Calculated properties

## zinc-blende CdTe [F-43m], +2.4% uniaxial strain along [111], other dimensions held
bond-order (force field) results
E_strained − E_unstrained: 3.805 meV per atom
stress along the uniaxial loading direction (positive for tension): 1.475 GPa

## MnSe [Fm3̄m], at a pressure of 3 GPa
SevenNet-0 (machine-learned potential) results
bulk modulus K: 76 GPa

## MgGa₅ [P6̄m2]
PBEsol results
remark: doubtful
unit-cell parameter c: 13.35 Å

## Co3Ni5Si8 [Pm], -1% uniaxial strain along [001]
SevenNet-l3i5 (machine-learned potential) results
E_strained − E_unstrained: 0.258 meV per atom
stress along the uniaxial loading direction (positive for tension): -0.668 GPa

## ordered In₀.₅Ga₀.₅Se [I222]
SevenNet-0 (machine-learned potential) results
formation energy from the elements: -0.44 eV/atom

## CrCl2 [Pnn2], -0.8% biaxial strain in the (001) plane
PBEsol results
net magnetization: 0.00 μB per atom

## ordered Si₀.₅Ge₂.₅N₄ [I4̄], +2% (001) biaxial strain
r²SCAN results
remark: doubtful
m_h* (harmonic average over directions): 1.575 m₀

## Mn6ZnGeC2 [P4/mmm]
LAK results
density of electronic states g(E) within roughly 0.2 eV on either side of the Fermi level: 0.578 states/eV per atom
spin polarization near the Fermi level: -4.43 %
highest spin moment of any atom: 3.115 μ_B

## Hf₂ZrSnO₈ [Cmmm], at a pressure of 3 GPa
HSE06@PBE results
calculated band-gap energy: 4.62 eV

## CoPd [P3m1], +2% (112̄0) biaxial strain
MEAM (force field) results
E_strained − E_unstrained: 10.80 meV per atom
average in-plane stress (tensile positive): 6.535 GPa

## spinel Y₂CdS₄
r2SCAN+D3(BJ)-ATM results
static dielectric constant ε_0: 12.8

## BP [P6̄m2], (0001) biaxial strain, ε_∥ = +2%, ε_⊥ = 0
r²SCAN results
calculated direct band gap: 1.034 eV
observed: BP (F-43m): smallest direct gap = 4.25 eV (film, photo- and electroreflectance)

## YHg [Pm3̄m]
WC results
density of electronic states g(E) within roughly 0.2 eV on either side of the Fermi level: 1.046 states/eV per atom
average Fermi velocity: 3.598 10⁵ m/s

## VSnS₄ [P3m1], -0.75% (0001) biaxial strain
PBE+D3(BJ) results
highest spin moment of any atom: 1.064 μ_B
E_strained − E_unstrained: 1.293 meV per atom
average in-plane stress (tensile positive): -1.272 GPa

## Ba₄Bi₃ [I4̄3d], (111) biaxial strain, ε_∥ = +1.5%, ε_⊥ = 0
CHGNet 0.3.0 (machine-learned potential) results
E_strained − E_unstrained: 2.432 meV per atom
average in-plane stress (tensile positive): 0.547 GPa

## L10 PdZn, [100] axis strained uniaxially by +2%
MACE-MPA-0 (machine-learned potential) results
V/N: 14.5 A^3/atom
observed: unstrained PdZn (P4/mmm): volume = 14.06 Å³/atom (diffraction)

## ordered Hf₀.₅Ti₀.₅Si [Cmmm]
PBEsol results
formation energy from the elements: -0.55 eV/atom

## Rb₄CuSbBr₃ [P6̄m2]
RPBE results
density of electronic states g(E) within roughly 0.2 eV on either side of the Fermi level: 0.326 states/eV per atom

## Ti₄MoN₅ [R3̄m], [0001] axis strained uniaxially by -3%
PBE results
density of electronic states g(E) within roughly 0.2 eV on either side of the Fermi level: 0.434 states/eV per atom

## Bi₇AsS₄ [P3m1]
SevenNet-0 (machine-learned potential) results
remark: doubtful: it includes the strain energy of another functional's geometry
formation energy from the elements: -0.11 eV/atom

## SnReSe₂Te₂ [Pm]
LAK results
density of electronic states g(E) within roughly 0.2 eV on either side of the Fermi level: 0.424 states/eV per atom

## Sr₂RuNbO₆ [P4/mmm]
PBE results
net magnetization: 0.12 μB per atom

## sinoite (Si₂N₂O)
PBEsol results
remark: without LO-TO splitting
highest phonon wavenumber at q = 0 (without LO–TO splitting): 1056 cm-1

## FeNi2ZnAl2 [Pm], +2% uniaxial strain along [001]
PBE results
density of electronic states g(E) within roughly 0.4 eV on either side of the Fermi level: 0.637 states/eV per atom
spin polarization near the Fermi level: -11.24 %
highest spin moment of any atom: 0.913 μ_B
E_strained − E_unstrained: 2.629 meV per atom
stress along the uniaxial loading direction (positive for tension): 3.357 GPa